First-principles data

Within r²SCAN, LiMnMoO4F in Cc, monoclinic (remark: not an altermagnet) is found to have a spin polarisation of a current along its best direction of 0.00 %, a largest altermagnetic splitting of 0.00 eV and a mean altermagnetic splitting of 0.000 eV.
NiIn2Te4 in P-3m1, trigonal was studied in r2SCAN+rVV10, where its net magnetic moment equals 0.00 μB/atom.
CaAl2O4 in Cmcm was studied in r²SCAN, where its volume equals 9.5 Å³/atom. Measurements on CaAl2O4 (P21/c) find a volume of 12.73 Å³/atom (diffraction).
Within r²SCAN, Ag2AlBO4 in P-1 is found to have a net magnetic moment of 0.00 μB/atom.
MnAl3Ge in Imm2, orthorhombic was studied in r²SCAN, where its formation energy equals -0.09 eV/atom.
Within r²SCAN, W6Ge in C2/m, monoclinic is found to have a theoretical band gap of 0.00 eV.
LiY2Cr3O6(CO3)2 in P-1 was studied in HSE06, where its theoretical least direct gap equals 4.81 eV.
Within r²SCAN, CrAgAl2 in P4/nmm, tetragonal is found to have a largest atomic moment of 2.26 μB, a magnetisation of 0.00 T, a size of the spin polarisation at Fermi level of 0.00 % and a lead of parallel spins over the best other order of -57 meV per magnetic atom.
Within r²SCAN, Fe3Sc5O12 in P-6m2, hexagonal is found to have a net magnetic moment of 0.00 μB/atom.
YMn2AlC in Cmcm, orthorhombic was studied in r²SCAN, where its net magnetic moment equals 0.00 μB/atom.
Within HSE06, Th2COTe in Cccm, orthorhombic is found to have a theoretical band gap of 1.48 eV.
Within PBEsol, Y2FeRuC2 in P42/mcm is found to have a formation energy of -0.24 eV/atom.
Within r2SCAN+rVV10, NbCO4 in P4_2/mnm, tetragonal is found to have a theoretical least direct gap of 3.04 eV.
The (100) face of FeCr3O8 in Cmmm, orthorhombic was studied in r²SCAN, where its work function equals 6.38 eV.
Cu2(OH)3Cl in P2_1/m, monoclinic was studied in r2SCAN+rVV10, where its formation energy equals -0.94 eV/atom. Measurements on Cu4Cl2(OH)6 (atacamite, Pnma) find a formation enthalpy of -396.2 kcal/mol.
The (100) face of NiAlO2 in P2_1/m, monoclinic was studied in r2SCAN+U, where its surface energy equals 1.05 J/m2.
Within r²SCAN, HfSb in P2_13, cubic is found to have a bulk modulus of 117 GPa.
Within r2SCAN+rVV10, TlPb2BiO4 in Pmn2_1, orthorhombic is found to have a net magnetic moment of 0.00 μB/atom.
Within HSE06+D3, FeSnSe3 in P-1 is found to have a largest atomic moment of 3.43 μB, a magnetisation of 0.00 T and a lead of parallel spins over the best other order of -75 meV per magnetic atom.
Within r²SCAN, CaSn8 in R-3m is found to have a bulk modulus of 42 GPa.
NaMn6N9 in P-62m, hexagonal (double counting: following, bands: pbesol, kelvin: 600) was studied in PBEsol+DMFT at 600 K, where its magnetic ions' share of the states at the poorer edge of the gap by DMFT, taken as 0 if there is no gap or a wide band sets it equals 0.00 % and its mean lasting moment of the Mn atoms by DMFT equals 0.60 μB.
Within r²SCAN, Mn2CuGa in P4/mmm, tetragonal is found to have a shear modulus of 50 GPa and a Young's modulus of 128 GPa.
Within r2SCAN+rVV10, NiTiTe4 in P3m1, trigonal is found to have a net magnetic moment of 0.00 μB/atom.
Within r²SCAN, Co6Ir in C2/c is found to have a net magnetic moment of 1.65 μB/atom.
Within PBEsol, BaIn in Cmcm, orthorhombic is found to have a formation energy of -0.42 eV/atom.
Cu2Co2Pd12S7 in P-43m, cubic was studied in r²SCAN, where its formation energy equals -0.29 eV/atom.
Within PBEsol+DMFT at 600 K with a fixed double counting, paramagnetic, Ti8Co2CuC8 in Cmme, orthorhombic is found to have a paramagnet's gap by DMFT of 0.0 eV, a mass enhancement by DMFT of 2.03, an electronic heat capacity coefficient γ by DMFT, per formula unit of 66.7 mJ/(mol K²), a largest instantaneous local moment along one axis by DMFT of 1.59 μB and a paramagnet's largest lasting local moment along one axis by DMFT of 0.80 μB.
Within derived from r2SCAN and from diffusion Monte Carlo on cohesion (with LDA's fixed nodes), YB3O6 in Ibam is found to have a cohesive energy per volume by diffusion Monte Carlo of 0.715 eV/Å³.
Within r²SCAN, MgMn2Pd3 in Pmmm, orthorhombic is found to have a net magnetic moment of 0.00 μB/atom.
SiTeO5 in C2/c, monoclinic was studied in the RPA on the rivals' mixture (on r2SCAN's orbitals), where its energy above the rivals' mixture by the RPA equals 24 meV per atom.
The (10-13) face of VN in P6_3/mmc, hexagonal was studied in r²SCAN, where its surface energy equals 2.73 J/m2.
ZnScNb2N5 in C2/m, monoclinic was studied in r²SCAN, where its formation energy equals -1.05 eV/atom.